Crystal	Space group	Case	Method	Result	experimental value
LaGdPb	P6_3/mmc, #194	-	r2SCAN	maximum on-site magnetic moment 7.86 μ_B; magnetisation μ0M 1.09 T; magnitude of the spin polarization at the Fermi level 88 %; energy by which FM order is favored over the best competing order 56 meV per magnetic atom	-
Ti7Ni16Si6	Fm-3m, #225	compare: mixture	PBEsol against the same mixture	PBEsol decomposition energy ΔE_decomp (compound minus competing-phase mixture) 41 meV/atom	-
HfGeTe4	Cmc2_1, #36	-	PBE	V/N 32.0 Å^3/atom	volume 29.03 Å³/atom (290 K, diffraction)
Na2PdH3	Pmmm, #47	-	r2SCANh	formation energy from the elements -0.32 eV atom⁻¹	-
KB2F7	P2_12_12_1, #19	start: r²SCAN	G0W0 from r2SCAN	minimum direct band gap Eg (G0W0 on r2SCAN) 13.96 eV; smallest vertical gap minus band gap by single-shot GW on r2SCAN orbitals 0.00 eV	-
K2FeScO4	I-4, #82	-	r2SCAN+rVV10	V/N 16.4 Å^3/atom	-
BaGa2Se4	I422, #97	-	DD-r2SCANH with spin-orbit coupling	theoretical Eg 3.18 eV	-
Bi4CdTe7	P-3m1, #164	-	HSE06	theoretical Eg 0.88 eV	-
YCu3(OH)6Cl3	P-3m1	-	r2SCAN	D_calc 3.66 g/cm³; energy above the lowest-energy combination of other phases -7 meV/atom; E_coh per atom 4.03 eV atom⁻¹	-
MoI3Cl6	R-3	-	r2SCAN+U+rVV10	formation energy from the elements -0.60 eV atom⁻¹	-
RbYbI3	Pnma, #62	-	r2SCAN	formation energy from the elements -1.76 eV atom⁻¹	-
(PCl4)(ICl2)	P-42_1m, #113	-	diffusion Monte Carlo on cohesion (with LDA's fixed nodes)	E_coh (DMC) 2.13 eV atom⁻¹	-
NiBeAl	Pnma, #62	-	r2SCAN	D_calc 4.85 g/cm³; energy above the lowest-energy combination of other phases 91 meV/atom; E_coh per atom 4.42 eV atom⁻¹; N(EF) 0.29 per eV per atom	-
LaMnSi2	Cmcm, #63	-	PBE	D_calc 5.59 g/cm³; energy above the lowest-energy combination of other phases 2 meV/atom; E_coh per atom 4.91 eV atom⁻¹; N(EF) 0.35 per eV per atom	-
Bi4OSe2	R-3m, #166	-	r2SCAN+rVV10	magnetic moment per atom 0.00 Bohr magnetons per atom	-
CrCoGe	P63/mmc	-	PBE	V/N 12.5 Å^3/atom	volume 12.43 Å³/atom (300 K, diffraction)
Cs2HgZnF6	P4/mmm, #123	-	r2SCAN+rVV10	formation energy from the elements -2.54 eV atom⁻¹	-
LiMgRh2B	P4/mbm, #127	-	PBE	magnetic moment per atom 0.00 Bohr magnetons per atom	-
Sm3Hg5	Cmcm, #63	-	r2SCAN	V/N 25.5 Å^3/atom	-
LiCaAs	Pnma, #62	-	HSE06	theoretical Eg 1.69 eV	-
CuCoO2(OH)2	Pmc21	-	r2SCAN+rVV10	K0 142 GPa	-
GdNbH8	C2/c, #15	-	r2SCAN	D_calc 5.00 g/cm³; energy above the lowest-energy combination of other phases 124 meV/atom; E_coh per atom 3.14 eV atom⁻¹; N(EF) 0.00 per eV per atom	-
YBiPo2Se	R3m, #160	-	optB86b-vdW	V/N 33.6 Å^3/atom	-
Te2S7	C2, #5	-	r2SCAN+rVV10	theoretical Eg (direct) 2.00 eV	-